Computed values

With r2SCAN+rVV10, we obtain for gold(II) sulfate (space group No. 2) a volume of 14.1 Å³ per atom. As measured, AuSO4 (Pbca) has a volume of 14.71 Å³/atom (diffraction).
With r2SCAN, we obtain for Si on Hf's site next to interstitial F in monoclinic HfO2 (space group P21/c) (remark: Si_Hf–F_i can rearrange into a lower defect) a metastable transition level above valence band (-1/-2) of 4.48 eV.